Q: What does GGA-PBEsol give for cubic Ag2O (space group Pn-3m) ((110) biaxial strain, ε = -0.8%)?
A: The strain energy is -0.113 meV atom⁻¹ and the average in-plane stress (σ_xx + σ_yy)/2 (tensile > 0) is 0.095 GPa.

Q: What does GLLB-SC give for CuGaPCl (space group R3m) (+1.5% uniaxial strain along [0001])?
A: The calculated bandgap energy is 2.6 eV.

Q: What does GGA-PBE give for isoferroplatinum (Pt3Fe) (remark: not the ground state)?
A: The magnetic moment per atom is 1.0 μB per atom.
As measured, Pt3Fe (disordered fcc, Fm-3m) has a saturation moment per atom of 1 μB (disordered by cold working, low temperature).

Q: What does LAK give for SnSiO4 (space group Cc) (remark: doubtful)?
A: The hole effective mass (harmonic mean over directions) is 3.769 m0.

Q: What does CHGNet 0.3.0 (machine-learned potential) give for rock-salt LaTe?
A: The bulk modulus B is 53 GPa.
Experimentally, it has a bulk modulus of 60.6 GPa.

Task: estimate the DFT-LDA result for the rhodium iridium oxide RhIrO4 (space group Cmmm).
Answer: DOS within ~0.2 eV of E_F 0.505 states/eV per atom

Task: estimate the GGA-PBEsol result for Chevrel-phase NaMo6Se8 (at 8 GPa).
Answer: ΔV/V -10.05 %

Task: estimate the GGA-PBE result for the scandium indium nitride ScInN2 (space group P3m1) (remark: doubtful).
Answer: hole effective mass (harmonic mean over directions) 0.550 m0